Calculated properties

We ran PET-OMAD-S (machine-learned potential) on SnSi4C5 [R3m] ((10-10) in-plane biaxial strain of +1.2%) and found that its cell volume per atom is 11.6 A^3/atom.

We ran GGA-PBEsol on NiRu2Co [P-6m2] and found that its intraband plasma frequency ω_p (E ∥ c) is 4.497 eV, its ρ × λ (directional average) is 6.041 10⁻¹⁶ Ω m², its ρλ perpendicular to the c-axis is 5.087 10⁻¹⁶ Ω m² and its bulk resistivity × MFP, c direction is 9.671 10⁻¹⁶ Ω m².

When Th3Al2 [P4/mbm] (+1.5% biaxial strain in the (001) plane) is calculated with PET-MAD-S 1.6 (machine-learned potential), the lowest optical phonon frequency at Γ (imaginary shown as negative) is 47.09 cm-1.

When MoTe2 [P21/m] is calculated with r2SCAN+rVV10, the density of states N(E) averaged over approximately E_F ± 0.4 eV is 0.322 states/eV per atom.

Measurements on unstrained InGaP2 (alloy, F-43m) find a band gap of 1.9 eV (295 K). We ran HSE06@PBE on InGaP2 [P3m1] (-0.8% biaxial strain in the (0001) plane) and found that its computed energy gap is 1.48 eV.

We ran GGA-PBE on InGaAlN3 [P3m1] and found that its computed energy gap is 0.70 eV.

We ran GGA-PBE on Pb4SeTe3 [R-3m] and found that its E_f is -0.45 eV per atom.

Measurements on GeTe (R3m) find a shear modulus of 23.4 GPa (ultrasonic pulse-echo time of flight), a longitudinal speed of sound of 3.3 km/s (polycrystal, resonant ultrasound spectroscopy) and a transverse speed of sound of 1.8 km/s (polycrystal, resonant ultrasound spectroscopy). Measurements on GeTe (rhombohedral, R3m) find a Young's modulus of 58.5 GPa (ceramic, 300 K, derived from ultrasonic sound velocities) and a Poisson's ratio of 0.25 (ceramic, 300 K, derived from ultrasonic sound velocities). When germanium monotelluride [P63/mmc] is calculated with PET-OMAD-S (machine-learned potential), the G_H is 27.00 GPa, the E_Hill is 68.42 GPa, the energy per atom referenced to the R3m structure is 67.28 meV atom⁻¹, the Poisson's ratio from the Hill-averaged bulk and shear moduli is 0.267, the v_L (polycrystal) is 3.655 km/s and the transverse wave speed c_T in a polycrystalline solid is 2.061 km/s.